Computed values

Within r2SCAN+rVV10, Cu2Ag6In (Immm) is found to have a density of states within about 0.2 eV of the Fermi level of 0.269 states/eV per atom.
NbIrCo2 (Amm2) (under uniaxial strain of +2% in the [010] direction) was studied in r2SCAN meta-GGA, where its lattice constant a equals 4.210 Å, its lattice constant b equals 5.452 Å, its lattice constant c equals 9.105 Å, its density equals 12.81 g/cm³, its mean distance to the nearest neighbour equals 2.559 Å and its shortest distance from Co to its first shell of neighbours equals 2.538 Å.
TiVMo2N2 (Amm2) was studied in HSE06 hybrid DFT, where its energy of formation equals -0.74 eV/atom.
C6H8N2O2 (P2_1/c) ((001)-plane biaxial strain: +1.2%) was studied in RS-DDH, where its theoretical band gap equals 4.47 eV.
Within PBEsol+DMFT, TiIrO3 (R-3m) is found to have a theoretical band gap of 0.00 eV.
Ca2PtO4 (Cmmm) (P = 6 GPa) was studied in HSE06 hybrid DFT (remark: doubtful), where its hole mass (harmonic mean over directions) equals 1.621 m_e.
Within MS-B86bl, tetragonal W5Si3 ((110)-plane biaxial strain: -0.8%) is found to have a theoretical band gap of 0.00 eV. In experiments on unstrained W5Si3 (I4/mcm), the band gap is 0 eV (a metal, no gap).
Within DFT (PBEsol), NiAuIn (Imma) is found to have a density of states within about 0.2 eV of the Fermi level of 0.474 states/eV per atom.
SrO2 (I4/mmm) (P = 9 GPa) was studied in DD-RSH-CAM, where its theoretical band gap equals 6.51 eV.
CrAu5 (C2/m) (under uniaxial strain of -1% in the [001] direction) was studied in DFT (PBEsol), where its net moment equals 0.00 μB/atom.
FeMnPtPd2Ni3 (Pm) (P = 4.5 GPa) was studied in PET-OMat-S (machine-learned potential), where its volume equals 12.7 Å³/atom.
Within HSE06 hybrid DFT, La2ScAlO6 (C2/m) is found to have a volume of 12.0 Å³/atom.